First-principles data

formula	space group	case	theory	remark	result	experimental value
As1 Sb1 Se2 Te1	-	two-dimensional crystal	PBE+D3(BJ)	doubtful	ionization potential (IP) 5.44 eV	-
Ag2 In5 Sn1	P4mm, #99	-	DFT-PBEsol	-	density of electronic states g(E) within roughly 0.4 eV on either side of the Fermi level 0.382 states/eV per atom	-
fcc calcium metal	Fm3̄m, #225	-	revPBE+D3(BJ)	-	mean atomic volume 40.1 Å3/atom	volume = 43.63 Å³/atom (299 K, diffraction)
Si4 Ta1 Ti1 Zr2	Pm, #6	1/1 superlattice	DFT-PBE	-	E_form -0.77 eV per atom	-
ordered Mg₀.₂₅Cd₀.₂₅Zn₀.₅O	Pm, #6	2/2 superlattice	DFT-PBE	-	electron band mass 0.17 mₑ	-
Ag1 Au1 Cs2 O2	C2/m, #12	1/1 superlattice	DFT-PBEsol	doubtful	hole effective mass (harmonic mean over directions) 0.570 mₑ	-
Hf1 Se1 Te1	-	two-dimensional crystal, bilayer, one layer rotated by 180°, Te directly above Te	vdW-DF2	-	interlayer binding energy of the bilayer 0.230 J/m^2	-
InS	-	sheet, two layers, parallel, S over S	vdW-DF-cx	-	ionization potential (IP) 6.08 eV	-